First-principles data

We ran DFT-LDA on SrPbSe<sub>2</sub> in P4/mmm and found that its computed band-gap energy is 0.60 eV.
When Na2CaSnBr6 in R3 is calculated with DFT (PBEsol), the static ε<sub>r</sub> is 10.4.
When TiNiSi<sub>4</sub> in R-3m is calculated with PET-OMAD-S (machine-learned potential), the Voigt–Reuss–Hill shear modulus is 69.21 GPa, the aggregate Young's modulus Y (VRH) is 177.8 GPa, the elastic constant C<sub>11</sub> is 208.3 GPa, the elastic constant C<sub>12</sub> is 109.7 GPa, the elastic constant C<sub>13</sub> is 85.44 GPa and the elastic constant C<sub>33</sub> is 260.0 GPa.
When RbIrSe<sub>2</sub> in R-3m is calculated with hybrid DFT (HSE06), the formation energy is -0.78 eV/atom.
We ran PET-OMAD-S (machine-learned potential) on PbCdSTe in R3m (remark: without LO-TO splitting) and found that its highest optical phonon frequency at Γ is 220 cm^-1.
We ran PET-OMat-S (machine-learned potential) on copper germanium telluride in Imm2 and found that its mean atomic volume is 27.5 Å3/atom.
We ran DFT (PBEsol) on CdZn<sub>5</sub>S<sub>4</sub>Se<sub>2</sub> in P3m1 and found that its static ε<sub>r</sub> is 9.6.
When L12 FePt3 in Pm-3m is calculated with MEAM (force field) (remark: not the ground state; without LO-TO splitting), the highest optical phonon frequency at Γ is 214 cm^-1.
When CoC2N2S2 in C2/m (at 1.5 GPa) is calculated with hybrid DFT (HSE06), the maximum atom-resolved spin moment is 2.563 μ_B. As measured, CoC2N2S2 (C2/m) at ambient pressure has an ordered moment of 3.018 μB (for Co, 1.5 K, powder neutron diffraction).
When SrSnSe2 in R-3m is calculated with hybrid DFT (HSE06), the computed band-gap energy is 1.63 eV.
When K<sub>3</sub>TaSeTe<sub>3</sub> in R3m is calculated with MACE-MPA-0 (machine-learned potential), the elastic constant C<sub>44</sub> is 6.36 GPa, the Poisson's ratio (Hill) is 0.324, the longitudinal sound velocity v<sub>l</sub> (polycrystalline) is 2.333 km s⁻¹, the transverse acoustic velocity v<sub>T</sub> in polycrystalline form is 1.191 km s⁻¹ and the θ<sub>D</sub>^el is 116.5 K.
We ran PET-MAD-S 1.6+D3(BJ) (machine-learned potential) on In<sub>3</sub>Ga<sub>3</sub>Sb<sub>4</sub>As<sub>2</sub> in P3m1 and found that its lowest optical phonon frequency at Γ (imaginary shown as negative) is 25.32 cm^-1, its average lattice thermal conductivity at 300 K is 9.222 W/m·K, its lattice contribution to the thermal conductivity normal to the c axis at 300 K is 10.26 W/m·K, its lattice contribution to the c-axis thermal conductivity at 300 K is 7.151 W/m·K and its isotopically pure lattice thermal conductivity κ<sub>pure</sub> at 300 K, averaged over x, y and z is 9.303 W/m·K.